DyCuAl (P-62m): theory against experiment

Net moment. Calculations give 1.661 μB/atom with TM, 1.762 μB/atom with HSE06, 1.611 μB/atom with PBEsol, 1.714 μB/atom with r2SCAN, 1.758 μB/atom with HSEsol and 1.591 μB/atom with PBEsol+SOC. Measurements give 2.89 μB (saturation moment per atom, Fe2P type, printed per rare-earth atom).

Lattice constant c. Calculations give 3.95 Å with PBEsol. Experiment gives 4.024 Å (ZrNiAl type).

Lattice constant a. Calculations give 6.97 Å with PBEsol. In the lab it is 7.023 Å (ZrNiAl type), 7.015 Å (ZrNiAl type) and 7.02 Å (polycrystal, 300 K, X-ray powder diffraction).